Simulation summary

monoclinic Ni-Pd compound NiPd (space group #12) / EAM (force field) / lowest zone-center optical phonon frequency (negative if imaginary): 85.79 cm^-1
CuSnO3 (space group R32) / r2SCAN+rVV10 / net magnetic moment μ: 0.20 μB per atom
antifluorite dipotassium telluride, +6.75% [001]/[110] shear strain / LDA (remark: doubtful) / direction-averaged hole mass mh (harmonic mean): 2.064 m_0
Ba3GeO5 (space group I4/mcm), +1.5% biaxial strain in the (001) plane / rigid-ion Morse (force field) / mean atomic volume: 17.9 Å^3/atom
orthorhombic barium strontium titanium oxide Ba2SrTi3O9 (space group #25), -3.6% [001] uniaxial strain / PBE / computed min. direct gap: 2.156 eV
cubic copper dichloride (space group #225) / r2SCAN+D3(BJ) / mean atomic volume: 18.9 Å^3/atom [lab value: CuCl2 (C2/m): volume = 21.92 Å³/atom (diffraction)]
orthorhombic In2AlAs2Sb (space group #44), +2.4% [001] uniaxial strain / optB88-vdW / mean atomic volume: 29.8 Å^3/atom
Cu2InGaO4 (space group P-6m2) / SevenNet-l3i5+D3(BJ) (machine-learned potential) (remark: without LO-TO splitting) / highest optical phonon frequency at Γ: 711 cm^-1
cubic nickel disilicide (space group #225), biaxially strained by +1.5% in the (001) plane / PBEsol / lowest zone-center optical phonon frequency (negative if imaginary): 301.9 cm^-1
hexagonal silicon(IV) oxide (space group #180) / SevenNet-l3i5 (machine-learned potential) / energy relative to the Ama2 phase: 11.85 meV/atom
tin rhenium sulfide SnReS4, 2D form / PBE / mean distance to the closest neighbouring atom: 2.436 Å / thickness t measured between outermost atomic centres: 3.146 Å / unit-cell edge length a: 3.323 Å / lattice constant b: 6.283 Å / average distance from the Sn site to its 6 nearest neighbors: 2.654 Å
orthorhombic potassium yttrium nickel oxide K3YNi2O6 (space group #58) / r²SCAN / net magnetic moment μ: 0.00 μB per atom
trigonal HfPtS2Se2 (space group #156), +1% [1-100] uniaxial strain / GLLB-SC (remark: doubtful: the result may have an error that comes from the set-up or the analysis) / electron band mass: 0.60 m_0
monoclinic NaAgI2O6 (space group #7) / MACE-MPA-0 (machine-learned potential) (remark: doubtful: it relaxed to a cell whose proportions differ from the given one's by over 8%) / lowest zone-center optical phonon frequency (negative if imaginary): 24.97 cm^-1
beta-Si3N4 (space group P63/m), +2.4% uniaxial strain along [0001] / HSE06@PBE / computed min. direct gap: 5.567 eV [lab value: unstrained Si3N4 (γ, spinel, Fd-3m): band gap = 5.05 eV (direct)]
cubic RbCdF3 (space group Pm-3m) / PBE (remark: without LO-TO splitting) / highest optical phonon frequency at Γ: 375 cm^-1
tetragonal Sc2O2Se (space group #139) / PBE / electron band mass: 2.93 m_0
orthorhombic Mn-Pb-Bi compound MnPbBi (space group #70) / PBE / largest atomic spin magnetic moment: 3.430 μB
orthorhombic titanium hafnium oxide TiHfO4 (space group #65), biaxially strained by +1.6% in the (001) plane / SevenNet-l3i5 (machine-learned potential) / mean atomic volume: 12.0 Å^3/atom
aluminium nitride, 2D form, uniaxial strain εxx = +0.8%, x ∥ shortest lattice vector / PBE / computed band-gap energy: 2.88 eV
Ta2Nb2AsP3 (space group Pmm2), +2.4% uniaxial strain along [100], other dimensions held / PBEsol / strain-induced change in total energy: 9.282 meV/atom / σ_uniaxial (tensile > 0): 7.870 GPa
trigonal HfSnS2Se2 (space group #156), -2.25% [11-20] uniaxial strain / r2SCAN+D3(BJ) / average strain perpendicular to the loading direction: 0.474 %
rhombohedral strontium titanium oxide (space group #160), in the BaTiO3 lattice / PBEsol (remark: without LO-TO splitting) / highest optical phonon frequency at Γ: 541 cm^-1 [lab value: unstrained SrTiO3 (cubic perovskite, Pm-3m): highest zone-centre phonon = 546.1 cm⁻¹ (single crystal, 300 K, FTIR reflectivity)]
orthorhombic Hf-Zr-Au-Ag compound HfZr5Au2Ag (space group #42), ε_biax = +4.5% in the (001) plane, all other strains zero / MACE-MPA-0 (machine-learned potential) / strain-induced change in total energy: 60.12 meV/atom / ⟨σ∥⟩ (tension positive): 8.748 GPa
tantalum disulphide, 2D form, biaxially strained in plane by -2.4% / PBEsol / density of states N(E) averaged over approximately EF ± 0.2 eV: 0.716 states/eV per atom / strain-induced change in total energy: 19.74 meV/atom / mean normal membrane stress (tension positive): -4.392 N/m
In2GaAs3 (space group Imm2) / PBEsol / mean atomic volume: 26.3 Å^3/atom
indium(II) telluride, 2D form, biaxially strained in plane by -1% / HSE03 / computed band-gap energy: 2.03 eV
orthorhombic scandium indium aluminum nitride Sc2In2AlN5 (space group #44) / SevenNet-0 (machine-learned potential) / mean atomic volume: 11.6 Å^3/atom
tetragonal cadmium tin zinc oxide CdSn2ZnO4 (space group #99) / SevenNet-0+D3(BJ) (machine-learned potential) / mean atomic volume: 14.8 Å^3/atom
monoclinic nickel hexathiohypodiphosphate (space group #12), biaxially strained by +0.75% in the (001) plane / r2SCAN0 / net magnetic moment μ: 0.00 μB per atom
monoclinic hafnium platinum selenide HfPtSe4 (space group #10), biaxially strained by -1.6% in the (100) plane / PBE+D3(BJ) / strain-induced change in total energy: 4.351 meV/atom / ⟨σ∥⟩ (tension positive): -1.832 GPa
trigonal CaMg2AsBi (space group #156) / PBEsol / computed band-gap energy: 0.56 eV